1. Mn2SrAs2 [P-3m1]: r²SCAN site magnetic moment (max.) 4.07 μ_B, μ_0M_s 0.00 T, energy of the lowest non-ferromagnetic order relative to the ferromagnetic state -304.5 meV per magnetic atom [measured: ordered moment 3.6 μB (trigonal CaAl2Si2-type, for Mn, neutron diffraction)]
2. Mn2Mg [P6_3/mmc]: r²SCAN site magnetic moment (max.) 3.72 μ_B, μ_0M_s 0.00 T, absolute spin polarisation at the Fermi level 0.00 %, energy of the lowest non-ferromagnetic order relative to the ferromagnetic state -230 meV per magnetic atom
3. LaNiIrO6 [P312]: r²SCAN site magnetic moment (max.) 0.81 μ_B, μ_0M_s 0.00 T, energy of the lowest non-ferromagnetic order relative to the ferromagnetic state -13 meV per magnetic atom
4. popovite (Cu5O10As2): r²SCAN+U site magnetic moment (max.) 0.70 μ_B, μ_0M_s 0.00 T, energy of the lowest non-ferromagnetic order relative to the ferromagnetic state -11.9 meV per magnetic atom